Computed values

Formula & Space group & System & Theory & Remark & Result & experiment \\
\hline
Bi$_{2}$B$_{3}$O$_{6}$(PO$_{4}$) & C2 & - & DFT-r2SCAN & - & mean discharge potential against lithium with a lower cut-off of 1.5 V 2.64 V; lithium storage capacity with a lower cutoff voltage of 1.5 V 251 mAh/g; relative volume change upon reaction with lithium down to 1.5 V 22 % & - \\
potassium thallium iron oxide KTlFe$_{2}$O$_{4}$ & R$\bar{3}$ & - & DFT-r2SCAN & - & volumetric mass density 5.50 g/cm^3; atomisation energy per atom 4.53 eV atom⁻¹ & - \\
bismuth tin telluride Bi$_{4}$SnTe$_{7}$ & P$\bar{3}$m1 & - & DFT-HSE06 & - & computed minimum direct band gap 0.68 eV & - \\
CsH$_{2}$PO$_{4}$ & P2$_{1}$ & - & r²SCAN+rVV10 & - & volume per atom 14.1 A^3/atom & volume 14.64 Å³/atom (diffraction) \\
vacancy-ordered double perovskite Cs$_{2}$SnBr$_{6}$ & Fm$\bar{3}$m & - & DFT-r2SCAN & - & volumetric mass density 4.33 g/cm^3; atomisation energy per atom 2.85 eV atom⁻¹ & - \\
intermetallic Ta$_{2}$Be$_{3}$Al & P6$_{3}$/mmc & - & DFT-r2SCAN & - & volume per atom 12.5 A^3/atom & - \\
rubidium lithium yttrium fluoride (RbLi2YF6) & P21/m, no. 11 & - & DFT-r2SCAN & - & volumetric mass density 3.66 g/cm^3; atomisation energy per atom 4.93 eV atom⁻¹ & - \\
intermetallic MnAu$_{2}$Zn & Fm$\bar{3}$m & - & DFT-PBE & - & net spin moment 1.02 μ_B/atom & MnAu2Zn (B2, Pm-3m): saturation moment per atom 1.15 μB \\
intermetallic YMnAl & P4/nmm & - & DFT-r2SCAN & - & maximum atomic magnetic moment μ$_{max}$ 3.83 μ_B; saturation magnetization 0.00 T; unsigned degree of spin polarisation at E$_{F}$ 0.0 %; energy by which FM order is favored over the best competing order -105 meV per magnetic atom & - \\
Pt(BF$_{4}$)F & P4/n & - & DFT-r2SCAN & - & heat of formation -2.08 eV atom⁻¹ & - \\
cubic perovskite CsMgCl$_{3}$ & - & - & r²SCAN0 & - & volume per atom 25.9 A^3/atom & - \\
InBF$_{4}$ & Pnma & - & DFT-r2SCAN & - & volumetric mass density 3.62 g/cm^3; energy relative to competing phases -104 meV/atom; atomisation energy per atom 4.74 eV atom⁻¹ & - \\
sodium praseodymium ruthenium oxide NaPr$_{2}$RuO$_{6}$ & P2$_{1}$/c & - & DFT-r2SCAN & 4f moments left out & maximum atomic magnetic moment μ$_{max}$ 1.59 μ_B; saturation magnetization 0.00 T; energy by which FM order is favored over the best competing order -10 meV per magnetic atom & - \\
Tm5Si3C & P63/mcm & - & DFT-r2SCAN & - & volume per atom 20.8 A^3/atom & - \\
tungsten rhenium boride WReB$_{8}$ & P$\bar{6}$m2 & - & DFT-r2SCAN & - & volumetric mass density 9.33 g/cm^3; energy relative to competing phases 43 meV/atom; atomisation energy per atom 6.72 eV atom⁻¹; density of states at the Fermi energy 0.15 per eV per atom & - \\
barium palladium silicide BaPdSi$_{3}$ & I$\bar{4}$m2 & - & DFT-r2SCAN & - & volumetric mass density 5.49 g/cm^3; atomisation energy per atom 4.41 eV atom⁻¹; density of states at the Fermi energy 0.27 per eV per atom & - \\
GdAu3 & Pm-3m & - & DFT-r2SCAN & - & computed band-gap energy 0.00 eV & - \\
GdBO3 & P21/c & - & r²SCAN+rVV10 & - & net spin moment 0.00 μ_B/atom & GdBO3 (C2/c): saturation moment per atom 1.32 μB (powder, 2 K, magnetisation saturated in 9 T) \\
cesium titanium fluoride CsTiF$_{4}$ & P4/mmm & - & r²SCAN+U & - & volume per atom 17.8 A^3/atom & CsTiF4 (P4/nmm): volume 16.91 Å³/atom (diffraction) \\
sodium lithium chloride NaLi$_{2}$Cl$_{3}$ & P4$_{2}$/mnm & compare: mixture & DFT-PBEsol & - & PBEsol equilibrium volume 23.77 A^3/atom; formation energy calculated with the PBEsol functional -1.824 eV atom⁻¹ & - \\
intermetallic Cs$_{2}$RbPtAu & P3m1 & - & HSEsol & - & computed band-gap energy 1.50 eV & - \\
Ni$_{3}$Si$_{8}$O$_{19}$ & P1 & - & r²SCAN+U & the magnetic order is undecided & net spin moment 0.20 μ_B/atom & - \\
thallium zinc chloride TlZnCl$_{4}$ & P$\bar{3}$ & - & DFT-r2SCAN & - & net spin moment 0.00 μ_B/atom & - \\
Cs2KFeF6 & Fm-3m & element: K & harmonic phonons (r²SCAN+U, with PBE+U's Born charges) & - & lowest q = 0 optical phonon wavenumber at the r2SCAN+U level (negative for an unstable mode) 65 cm⁻¹; highest Γ-point phonon frequency without LO-TO splitting (r2SCAN+U) 514 cm⁻¹; min ω$_{ph}$(q) over cell-doubling q (r2SCAN+U, < 0 if imaginary) 52 cm⁻¹; imaginary soft-mode frequency from r2SCAN with a Hubbard U correction (most negative value, 0 if none) 0 cm⁻¹; phonon ω$_{max}$ (r2SCAN+U) 514 cm⁻¹; r²SCAN+U mean phonon frequency ⟨ω⟩ 201 cm⁻¹ & - \\
palladium platinum sulfide PdPtS$_{2}$ & Pmmm & - & DFT-HSE06 & - & heat of formation -0.59 eV atom⁻¹ & - \\
NbCoBC & P4/nmm & - & DFT-PBE & - & net spin moment 0.00 μ_B/atom & - \\
Mg$_{2}$AsN$_{3}$ & Cc & - & an optimally tuned hybrid (PBE-based) & - & tuned fraction of short-range exact exchange 24.4 %; ⟨r²⟩ − ⟨r⟩² of the Wannier function used for tuning 1.43 Å² & - \\
cesium radium uranium oxide Cs$_{4}$RaU$_{3}$O$_{12}$ & Im$\bar{3}$ & - & DFT-r2SCAN & - & computed band-gap energy 2.27 eV & - \\
barium lead titanium oxide Ba$_{2}$PbTiO$_{6}$ & Fm$\bar{3}$m & - & r²SCANh & - & heat of formation -2.66 eV atom⁻¹ & - \\
potassium silver sulfide KAg$_{3}$S$_{2}$ & C2/m & - & DFT-HSE06 & - & computed minimum direct band gap 1.18 eV & - \\
Ti3CN & C2/m & - & DFT-r2SCAN & - & shear modulus μ 132 GPa; modulus of elasticity 323 GPa & - \\
magnesium zinc phosphide Mg$_{2}$ZnP$_{2}$ & Pbcn & - & DFT-r2SCAN & - & volumetric mass density 3.05 g/cm^3; energy relative to competing phases 90 meV/atom; atomisation energy per atom 2.90 eV atom⁻¹ & - \\